1. GeSbI in P3m1: r²SCAN+D4 theoretical smallest direct band-gap energy Eg,dir 0.98 eV
2. NbBe₂H₉ in P1: r²SCAN ρ_calc 2.03 g/cc, signed distance to the hull of all other phases (positive above) 68 meV/atom, cohesive energy (E_coh) 2.97 eV/atom
3. LiMgMn₂Te₄ in I-4: r²SCAN magnetic moment per atom 1.12 μB/atom
4. PbBrCl (lead bromochloride) in Pnma: DD-RSH-CAM with spin-orbit coupling theoretical DD-RSH-CAM minimum direct gap minus fundamental gap 0.23 eV
5. Cs₂BaSnF₆ in R3: r²SCAN magnetic moment per atom 0.00 μB/atom
6. CsMnFeN₂ in I-4m2: r²SCAN largest site-resolved magnetic moment 3.08 μ_B, magnetic polarization J 0.00 T
7. YBeB₂ in Pbam: r²SCAN ρ_calc 3.86 g/cc, signed distance to the hull of all other phases (positive above) 221 meV/atom, cohesive energy (E_coh) 5.38 eV/atom, density of states at the Fermi energy 0.46 per eV per atom
8. LiTlF₂ in C2/c: PBE theoretical band gap 3.74 eV
9. Li₃B₁₃N₁₄ in P1: r²SCANh magnetic moment per atom 0.00 μB/atom
10. CsCl-type MnHg in Pm-3m: PBE ρ_calc 11.78 g/cc, cohesive energy (E_coh) 1.73 eV/atom, density of states at the Fermi energy 0.58 per eV per atom
11. WBe₂ in Fd-3m: PBE theoretical band gap 0.00 eV
12. NiBi₂ in Pbcm: r²SCAN+rVV10 magnetic moment per atom 0.00 μB/atom
13. GaSe (gallium selenide) in C2/m: HSE06+D3 volume 24.1 Å3/atom [measured: GaSe (P63/mmc): volume 24.13 Å³/atom (diffraction)]
14. KAgS in Pnma: HSE06 theoretical smallest direct band-gap energy Eg,dir 3.24 eV
15. PaFe₂P₂ in I4/mmm: r²SCAN signed distance to the hull of all other phases (positive above) -22 meV/atom, density of states at the Fermi energy 0.50 per eV per atom
16. Cs₂CrSnCl₆ in C2/c: r²SCAN+U+rVV10 heat of formation -1.72 eV/atom
17. LuNiP in P6₃/mmc: r²SCAN ρ_calc 9.24 g/cc, signed distance to the hull of all other phases (positive above) 10 meV/atom, cohesive energy (E_coh) 5.40 eV/atom, density of states at the Fermi energy 0.45 per eV per atom
18. Ca₂CoOsO₆ double perovskite: r²SCAN+U heat of formation -2.19 eV/atom
19. KNaZnPb in Pmmn: r²SCAN+rVV10 heat of formation -0.15 eV/atom
20. LaB₂N₃ in Cmc2₁: r²SCAN magnetic moment per atom 0.00 μB/atom
21. LaRhIn₄ in Pmma: r²SCAN magnetic moment per atom 0.00 μB/atom
22. CeCu₃Co₄O₁₂ in Im-3: r²SCAN+U largest site-resolved magnetic moment 0.31 μ_B, magnetic polarization J 0.03 T, unsigned degree of spin polarisation at EF 38 %, energy gain of the FM state over the most stable alternative spin configuration 9 meV per magnetic atom
23. ordered CaMg₁.₅Zn₀.₅P₂ in Pm: r²SCANh theoretical band gap 2.06 eV
24. NiAs₂O₆ in P-31m: r²SCAN ρ_calc 5.79 g/cc, signed distance to the hull of all other phases (positive above) -59 meV/atom, cohesive energy (E_coh) 4.36 eV/atom